Simulation summary

Crystal, Symmetry, experiment, Method, Remark, Result
scheelite LLF, -, -, BLYP, -, volume 12.2 A^3/atom
sodium aluminum fluoride, P2₁/c, "refractive index = 1.35 (at 5000 nm), size of the birefringence = 0.001 (cryolite, monoclinic, at 589 nm, maximum birefringence)", PBE+D3, "of the electrons alone, at long wavelengths", refractive index n 1.38; birefringence magnitude 0.00147
rock-salt lead(II) telluride, -, volume = 33.90 Å³/atom (diffraction), rVV10, -, volume 36.1 A^3/atom
sodium iodide, Fm3̄m, "static permittivity = 7.26 (NaCl type, infrared reflectivity oscillator fit)", BLYP, -, ε_s 10.8
rhombohedral BiFeO3, R3c, "bulk modulus = 100 GPa (powder, synchrotron XRD in a diamond anvil cell at room temperature)", LDA, -, bulk modulus 124 GPa
B2 ScRu, -, volume = 16.43 Å³/atom (diffraction), HSE06, -, volume 16.2 A^3/atom
gamma'-molybdenum monocarbide, P6₃/mmc, MoC (hexagonal): Poisson's ratio = 0.204, r2SCAN+D3, -, shear modulus of a randomly oriented polycrystal 143 GPa; polycrystalline Young's modulus E 378 GPa; polycrystalline Poisson's ratio ν 0.323; c11 548 GPa; c12 165 GPa; c13 328 GPa
chromium monosulfide, C2/c, "ordered moment = 3.4 μB (monoclinic, for Cr, neutron diffraction)", B3LYP, -, spin moment of chromium 3.42 μ_B